Simulation summary

Compound  Symmetry  Case  Theory  Result  measured
SnNbO3F  Pna2_1  start: r²SCAN  G₀W₀@r2SCAN  least direct gap by G0W0 from r2SCAN 4.06 eV; excess of the least direct gap over the band gap by G0W0 from r2SCAN 0.07 eV  -
TaNbO5  Cc  -  r2SCAN+rVV10  formation energy -3.03 eV per atom  -
Zr3N4  C2/c  -  DFT-r2SCAN  bulk modulus 190 GPa  Zr3N4 (I-43d): bulk modulus 217 GPa (give or take 20, corrected for porosity, by picosecond laser ultrasonics, on a porous, oxygen-bearing polycrystal)
NaReN2  P-6m2  temperature: 300  Boltzmann equation in PET-MAD, on a structure that the potential relaxed and DFT didn't  mean lattice thermal conductivity at 300 K by the Boltzmann equation in a learned potential 75.85 W/(m K); lattice thermal conductivity in its best direction at 300 K by the Boltzmann equation in a learned potential 107.38 W/(m K); lattice thermal conductivity in its worst direction at 300 K by the Boltzmann equation in a learned potential 12.81 W/(m K); ratio of the best direction's lattice thermal conductivity to the worst's at 300 K by the Boltzmann equation in a learned potential 8.38; mean lattice thermal conductivity with one isotope of each element at 300 K by the Boltzmann equation in a learned potential 78.01 W/(m K); mean width of the phonons, as a share of their frequency, at 300 K by the Boltzmann equation in a learned potential 0.50 %  -
Cu11Hg6ZnSn5BTe24  P1  -  DFT-r2SCAN  formation energy -0.17 eV per atom  -
Sb3NF6  R3  -  r2SCAN+rVV10  formation energy -1.93 eV per atom  -
YWPd6  P4/mmm  -  DFT-r2SCAN  shear modulus 75 GPa; Young's modulus 196 GPa  -
LiAl5Sb4Te2  C2  (110)-oriented surface  r2SCAN+rVV10  surface energy 0.63 J/m²  -
Tl2In2SeS3  Fmm2  (100)-oriented surface  r2SCAN+rVV10  surface energy 0.31 J/m²  -
Hf3Ge2  Cmmm  -  DFT-r2SCAN  formation energy -0.47 eV per atom  -
RbHf9N10  P6_3/mmc  -  DFT-r2SCAN  bulk modulus 216 GPa  -
K2SiAs2  Ibam  -  r2SCAN+rVV10  formation energy -0.58 eV per atom  -